First-principles data

crystal & symmetry & system & theory & remark & result & experimental value \\
\hline
monoclinic RbCr₅S₈ & C2/m & +1.5% biaxial strain parallel to (001) & PBEsol+SOC & - & calculated E_gap 0.34 eV & - \\
monoclinic Ba₂TeSeS₂ & Pm & - & MS-PBEl & doubtful: it includes the strain energy of another functional's geometry & ΔHf -1.39 eV atom⁻¹ & - \\
Mg2ZnTe3 & Immm & - & r2SCAN & - & electronic DOS in a window of about ±0.2 eV centered on the Fermi energy 0.114 states/eV per atom & - \\
CdSiO3 & P21/c & +2% uniaxial strain along [010], other dimensions held & PBEsol & - & average nearest-neighbor distance ⟨dNN⟩ 1.750 Å; shortest center-to-vertex distance in the O coordination polyhedron 1.607 Å; d_max from O to its first coordination shell 1.678 Å & - \\
orthorhombic TaRuCoPt & Pmmm & - & HSE06 & - & calculated E_gap 0.00 eV & - \\
rhombohedral Fe₂Co₂Pd₃ & R3m & - & HSE06 & doubtful: it includes the strain energy of another functional's geometry & ΔHf -0.17 eV atom⁻¹ & - \\
monoclinic Sn₄Zn₂S₃Se₃ & C2/m & under 6 GPa & r2SCAN & - & volume per atom 21.2 Å³ per atom & - \\
orthorhombic GaSCl & Amm2 & +1.5% biaxial strain parallel to (001) & LDA & doubtful: it relaxed to a cell whose proportions differ from the given one's by over 8% & calculated E_gap 1.88 eV & - \\
Fe4Cd3Ge & P4/mmm & on the lattice of Fe4Al3Ge & HSE06 & - & calculated E_gap 0.00 eV & - \\
orthorhombic HfZr₂Ru₄Ge₄ & Immm & - & PET-OMat-S (machine-learned potential) & - & ΔHf -0.55 eV atom⁻¹ & - \\
hexagonal TaAu₃ & P6̄m2 & - & HSE06 & - & ΔHf 0.00 eV atom⁻¹ & - \\
NaMg5 & P6/mmm & - & vdW-DF3-opt2 & - & C33 58.87 GPa; C44 16.70 GPa; Poisson's ratio (Voigt–Reuss–Hill average) 0.234; longitudinal wave velocity of the polycrystalline aggregate 5.621 km s⁻¹; shear sound speed (polycrystalline) 3.313 km s⁻¹; θD^el 365.4 K & - \\
rhombohedral Ca₂OsBiO₆ & R3̄ & -1% biaxial strain parallel to (0001) & PBEsol & - & net magnetic moment μ 0.29 μ_B/atom & - \\
monoclinic Pb₂LaNbO₆ & C2/m & - & PBEsol & without LO-TO splitting & maximum zone-center phonon frequency (no LO-TO splitting) 735 cm⁻¹ & - \\
orthorhombic Ag₂ZnGeSe₄ & Pmn2₁ & - & GW (G₀W₀@r²SCAN) & - & calculated E_gap 0.92 eV & - \\
rhombohedral SiBr₃ & R3̄ & - & PET-OMat-S+D3(BJ) (machine-learned potential) & - & C44 2.27 GPa; Poisson's ratio (Voigt–Reuss–Hill average) 0.258 & - \\
TiTaRe3 & Fmm2 & at 20 GPa & r2SCAN & - & electronic DOS in a window of about ±0.2 eV centered on the Fermi energy 0.539 states/eV per atom & - \\
cubic CaO & Pm3̄m & - & r²SCAN50 & - & calculated min. direct gap 8.397 eV & CaO (phase not stated): smallest direct gap 6.88 eV (2 K, at X) \\
rhombohedral Cr₆AgSe₈ & R3̄ & - & OFR2 & doubtful: it includes the strain energy of another functional's geometry & ΔHf -0.42 eV atom⁻¹ & - \\
bcc Ni & - & - & r²SCAN+rVV10 & - & net magnetic moment μ 0.61 μ_B/atom & Ni (bcc, Im-3m): saturation moment per atom 0.52 μB (film, grown on GaAs(100), thickness up to 3.5 nm) \\
trigonal Na₂TeF₆ & P3̄1c & - & DSH & - & calculated E_gap 7.85 eV & - \\
orthorhombic Mg₂Pb₃Se₃S₂ & Imm2 & -1.5% axial strain in the [100] direction & SevenNet-0 (machine-learned potential) & - & E_strained − E_unstrained 1.149 meV/atom; applied uniaxial stress (σ > 0 for tension) -0.978 GPa & - \\
AmBi & R-3m & - & vdW-DF2 & - & ΔHf -0.61 eV atom⁻¹ & - \\
Bi2O3 & P-421c & -0.5% biaxial strain in the (001) plane & r2SCAN & - & unit-cell parameter a 7.812 Å; c-axis length 5.637 Å; theoretical density 8.997 g/cm3; average nearest-neighbor distance ⟨dNN⟩ 2.119 Å; shortest center-to-vertex distance in the O coordination polyhedron 2.110 Å; d_max from O to its first coordination shell 2.394 Å & unstrained Bi2O3 (β, P-421c): a = 7.743, c = 5.631 Å; unstrained Bi2O3 (β, tetragonal, P-421c): density 9.14 g/cm³ \\
tetragonal Cu₃AgGa₅ & I4̄m2 & - & PBEsol & - & ΔHf -0.04 eV atom⁻¹ & - \\
monoclinic Cs₃Au₂I & C2/m & C2/m ordering & optB88-vdW & doubtful: it includes the strain energy of another functional's geometry & relative energy E_rel (reference: Immm ordering) -1.245 meV/atom & - \\
monoclinic InAl₇As₇P & Cm & +3% biaxial strain parallel to (100) & GFN1-xTB (tight binding) & - & E_strained − E_unstrained 14.07 meV/atom; mean in-plane stress (negative in compression) 3.260 GPa & - \\
trigonal Ca₂Al₂S₅ & P3̄m1 & using the Ca₂Al₂Se₅ cell parameters & LDA & - & conduction-band effective mass 0.28 m_e & - \\
Na3TaF8 & C2/c & - & PET-OMat-S+D3(BJ) (machine-learned potential) & - & volume per atom 12.5 Å³ per atom & volume 12.28 Å³/atom (153 K, diffraction) \\
Pt4Cd3Al & I4/mmm & - & SevenNet-0 (machine-learned potential) & - & C44 36.72 GPa; Poisson's ratio (Voigt–Reuss–Hill average) 0.449; longitudinal wave velocity of the polycrystalline aggregate 3.507 km s⁻¹; shear sound speed (polycrystalline) 1.067 km s⁻¹; θD^el 140.9 K & - \\
tetragonal Ag₆PNbS₈ & P4̄m2 & - & HSE06 & - & volume per atom 30.9 Å³ per atom & - \\
rock-salt TiN & - & - & GFN1-xTB (tight binding) & without LO-TO splitting & maximum zone-center phonon frequency (no LO-TO splitting) 286 cm⁻¹ & - \\